Calculated properties

DFT-r2SCAN gives TiHfY₂N₂O₄ (#5) a static relative permittivity of 43.0.
DFT-r2SCAN gives TaHf₃CN₃ (#221) a ρ of 13.93 g/cm^3, an average nearest-neighbor distance of 2.256 Å, an a-axis length of 4.512 Å and a mean bond length between the Ta site and its 6 nearest neighbours of 2.256 Å.
MACE-MPA-0 (machine-learned potential) gives Ni₆Ge₂Si (#174) a Hill shear modulus of 68.82 GPa, a polycrystalline Young's modulus (Hill) of 183.4 GPa, an elastic stiffness coefficient c11 of 289.5 GPa, an elastic stiffness coefficient c12 of 153.6 GPa, an elastic stiffness coefficient c13 of 148.0 GPa and an elastic stiffness coefficient c33 of 199.5 GPa.
rVV10 predicts that Pt₃ZrS₈ (#164) has a theoretical Eg of 0.58 eV.
EV93 predicts that AlZn₂LiO₄ (#121) has an average ε∞ of 3.329, a long-wavelength refractive index n∞ averaged over polarisation directions of 1.825 and an optical anisotropy Δn (ne − no) of -0.001.
BKS (force field) gives beta-cristobalite silica (#122) (remark: doubtful) a relative energy E_rel (reference: P41212 structure) of 27.18 meV/atom.
DFT-HSE06 gives MnPd2Ga (Fm-3m) an enthalpy of formation of -0.77 eV/atom. When it is measured, the formation enthalpy is -218 kJ/mol (L21).
DFT-PBEsol predicts that GaAlIn₂P₃As (#8) ((010) in-plane biaxial strain of +0.5%) has a theoretical Eg of 0.87 eV.
N12 gives CoGeSi (#216) an average DOS within approximately ±0.2 eV of the Fermi level of 0.425 states/eV per atom, an average vF of 6.569 10⁵ m/s, a Hill shear modulus of 49.97 GPa, a polycrystalline Young's modulus (Hill) of 136.0 GPa, an elastic stiffness coefficient c11 of 217.4 GPa and an elastic stiffness coefficient c12 of 135.4 GPa.
WC predicts that MgRh5 (R32) (+1.2% biaxial strain in the (0001) plane) has an average DOS within approximately ±0.2 eV of the Fermi level of 1.465 states/eV per atom.
DFT-HSE06 gives C4Nb7Mo (P3m1) an average DOS within approximately ±0.4 eV of the Fermi level of 0.312 states/eV per atom and a mixing energy relative to CMo₂ and CNb₂ in the P3̄m1 structure of -5.223 meV/atom.
BEEF-vdW predicts that Y2C electride (R-3m) (+1.6% biaxial strain in the (0001) plane, other dimensions held) has a lowest ω_opt(Γ) (< 0 if imaginary) of 123.3 cm-1.
DFT-r2SCAN gives AuPbCl3 (Pm) a theoretical Eg (direct) of 3.695 eV.
MACE-MPA-0 (machine-learned potential) predicts that AlIn₃PAs₃ (#160) has a lowest ω_opt(Γ) (< 0 if imaginary) of 37.48 cm-1.
MS0 predicts that AgSc₂Si₂ (#127) has an average DOS within approximately ±0.2 eV of the Fermi level of 0.435 states/eV per atom.
AM05 predicts that MoKCs₂I₆ (#225) has a highest spin magnetic moment among all atomic sites of 2.374 μ_B.
MACE-MPA-0 (machine-learned potential) predicts that AgCuLa₂Cd₂P₄ (#8) has a Hill shear modulus of 35.60 GPa, a polycrystalline Young's modulus (Hill) of 92.36 GPa, a Poisson's ratio (Hill) of 0.297, a longitudinal wave velocity of the polycrystalline aggregate of 4.547 km s⁻¹, a transverse acoustic velocity vT in polycrystalline form of 2.443 km s⁻¹ and an elastic-constant Debye temperature TD of 288.9 K.
DFT-HSE06 predicts that Sn₂Mn₂Ba (#139) (shear strain of +2.25% between the [100] and [001] directions) has a theoretical Eg of 0.00 eV.
MACE-MPA-0 (machine-learned potential) predicts that Sc₄PSb₃ (#65) has an incompressibility of 71 GPa.
DFT-PBEsol gives Ga₂NbTi (#123) a mean ρ0 × λ over crystal directions of 11.26 10⁻¹⁶ Ω m², a ρ0λ within the basal plane of 11.92 10⁻¹⁶ Ω m², a (ρλ)_c of 10.14 10⁻¹⁶ Ω m² and a Poisson's ratio (Hill) of 0.317.
PET-MAD-S 1.6 (machine-learned potential) predicts that SnThNa₂S₄ (#10) (remark: without LO-TO splitting) has an ω_max(Γ) of 298 cm-1.
DFT-r2SCAN predicts that 2H-copper gallium oxide has a ρ of 6.254 g/cm^3, an average nearest-neighbor distance of 1.890 Å, an a-axis length of 2.973 Å, a lattice parameter c of 11.46 Å and an average distance between Ga and its 6 nearest neighbours of 1.992 Å. In the lab, CuGaO2 (R-3m) shows a density of 6.034 g/cm³ (X-ray).
DFT-PBEsol predicts that Al₃CoY₂ (#8) has an enthalpy of formation of -0.43 eV/atom.
DFT-PBEsol predicts that Au₆Mg₃CaLi₂ (#65) (remark: doubtful: it relaxed to a cell whose proportions differ from the given one's by over 8%) has a volume per atom of 17.6 Å³ per atom.
HSE06+D3(BJ) gives PtO2 (P63mc) (-1% biaxial strain in the (0001) plane) a theoretical Eg of 3.16 eV. In the lab, PtO2 (P-3m1) shows a band gap of 1.3 eV (film, optical).
DFT-PBEsol predicts that KHBrI (Pm) has an incompressibility of 6 GPa.
r2SCAN+D3(BJ) predicts that chromium silicon telluride (#148) (under uniaxial strain of +2.4% in the [11̄00] direction, other dimensions fixed) has a theoretical Eg of 0.60 eV. As measured, unstrained CrSiTe3 (layered rhombohedral R-3) has a band gap of 0.4 eV (single crystal, 300 K, UV-visible absorption).
r2SCAN+SOC predicts that Sn₇InAu₂ (#1) (remark: doubtful: it includes the strain energy of another functional's geometry) has an enthalpy of formation of -0.01 eV/atom.
DFT-r2SCAN predicts that CaF2-type platinum dialuminide (-2.4% [111] uniaxial strain) (remark: without LO-TO splitting) has an ω_max(Γ) of 302 cm-1.
DFT (LDA) predicts that GeSe₂O₆ (#14) (biaxially strained by +1% in the (100) plane, cell otherwise fixed) has a theoretical Eg (direct) of 3.939 eV. Experimentally, unstrained GeSe2O6 (P21/c) has a band gap of 5.27 eV (powder, optical diffuse reflectance).
DFT-HSE06 gives PtNb₇ (#123) a volume per atom of 17.4 Å³ per atom.
DFT-PBEsol predicts that Be₂Li₃NaS₄ (#8) (under an applied pressure of 8 GPa) has a lowest ω_opt(Γ) (< 0 if imaginary) of 150.2 cm-1.